DFT (PBEsol) gives RuCu [P4/mmm] a volume of 12.6 Å³/atom.

PET-OMat-S (machine-learned potential) gives InBN2 [P3m1, no. 156] a volume of 10.8 Å³/atom.

DFT (PBEsol) gives O3-sodium cobalt oxide [R-3m, no. 166] a volume of 9.3 Å³/atom.

PET-OMat-S (machine-learned potential) predicts that LiZr2S4 [C2/m] has a volume of 20.6 Å³/atom.

DFT (PBEsol) gives TiO2 (titania) [P6222, no. 180] a volume of 19.7 Å³/atom. In the lab, TiO2 (P42/mnm) shows a volume of 10.39 Å³/atom (diffraction).

r2SCAN+D3(BJ) predicts that WMo3SeTe7 [Pm, no. 6] has a volume of 25.2 Å³/atom.

DFT (PBE) predicts that GeSi2O6 [C222, no. 21] (+3% biaxial strain parallel to (010)) has a volume of 15.2 Å³/atom.

DFT-LDA predicts that bcc gold has a volume of 16.8 Å³/atom. Experimentally, Au (Fm-3m) has a volume of 16.96 Å³/atom (diffraction).

rev-vdW-DF2 predicts that MoReSe4 [P-6m2, no. 187] has a volume of 20.2 Å³/atom.

r2SCAN+rVV10 gives Cd2SeTe [R-3m, no. 166] a volume of 25.2 Å³/atom.

Stillinger-Weber (force field) predicts that Hg4S3Te [I-42m] (+1.2% biaxial strain in the (001) plane) has a volume of 27.3 Å³/atom.

SevenNet-l3i5 (machine-learned potential) predicts that Al3Cu2 [P-3m1, no. 164] has a volume of 14.9 Å³/atom.

PET-MAD-S 1.6 (machine-learned potential) predicts that Zr3HfO8 [Pmm2] (+1% uniaxial strain along [001]) has a volume of 11.3 Å³/atom.

PET-OMat-S (machine-learned potential) gives Cu2In2Bi [P3m1, no. 156] a volume of 21.8 Å³/atom.

r2SCAN meta-GGA gives hexagonal-diamond Ge [P63/mmc] (+0.8% uniaxial strain along [11-20]) a volume of 23.0 Å³/atom. As measured, unstrained Ge (Fd-3m) has a volume of 22.63 Å³/atom (298 K, diffraction).

DFT (PBE) predicts that V8CN [P4/mmm, no. 123] (at p = 6 GPa) has a volume of 12.0 Å³/atom.